DFT results

| compound | space group | system | method | atomic volume [A^3/atom] | experiment |
|---|---|---|---|---|---|
| TiS2 | P-3m1 | +3% biaxial strain in the (0001) plane | PBE+D3(BJ) | 18.8 | unstrained TiS2 (P-3m1): volume = 18.96 Å³/atom (diffraction) |
| chalcopyrite CuInSe2 | I-42d | - | PET-OMAD-S (machine-learned potential) | 24.1 | volume = 24.29 Å³/atom (diffraction) |
| Cd3ZnS3Se | Pm | - | Stillinger-Weber (force field) | 24.3 | - |
| HfWO4 | P21 | +1.5% biaxial strain in the (001) plane | PET-MAD-S 1.6 (machine-learned potential) | 11.1 | - |
| AuAgSn3 | C2 | - | WC | 24.0 | - |
| FePdNi2 | R3m | - | r2SCAN meta-GGA | 12.2 | - |
| tetragonal WO3 | P4/nmm | - | r2SCAN meta-GGA | 14.0 | volume = 13.83 Å³/atom (diffraction) |
| calcium-ferrite-type CaCo2O4 | - | +1% uniaxial strain along [100] | DFT (PBEsol) | 9.2 | - |
| Ti2SiGe | Pmmm | +0.8% uniaxial strain along [100] | MACE-MPA-0 (machine-learned potential) | 15.5 | - |
| Fe6SnGe2Si3 | P3m1 | +3.6% uniaxial strain along [0001] | SevenNet-0 (machine-learned potential) | 14.2 | - |
| W4S3Se5 | P3m1 | - | GFN1-xTB (tight binding) | 18.1 | - |
| RbPbInP2 | P-4m2 | - | PBE+D3 | 36.6 | - |
| NiSe | P4/nmm | - | rev-vdW-DF2 | 17.3 | NiSe (P63/mmc): volume = 15.51 Å³/atom (diffraction) |
| SrZrN2 | R-3m | -0.8% biaxial strain in the (0001) plane | BLYP | 15.1 | - |
| Mg2SnSiN4 | Aem2 | - | PET-OMat-S+D3(BJ) (machine-learned potential) | 12.2 | - |
| ZrNbRu2Si2 | Pm | at 6 GPa | PET-OMAD-S (machine-learned potential) | 14.6 | - |
| ScSbTe3 | Immm | at 4 GPa | DFT-LDA | 27.0 | - |
| La2FeTiO6 | P4/mmm | at 1.5 GPa | MACE-MPA-0 (machine-learned potential) | 12.3 | - |
| Ti2GeSi3 | C222 | - | LAK | 14.6 | - |
| Au2CuGe3 | P-3m1 | - | MACE-MPA-0 (machine-learned potential) | 18.9 | - |
| Al2NP | R3m | +1.5% biaxial strain in the (0001) plane | revPBE | 15.9 | - |
| LiCdH2 | P4/mmm | at 5 GPa | DFT-LDA | 10.1 | - |
| In3GaTe4 | I-42m | - | r2SCAN meta-GGA | 32.2 | - |
| diamond cubic Si | - | - | DFT-LDA | 19.7 | volume = 20.02 Å³/atom (diffraction) |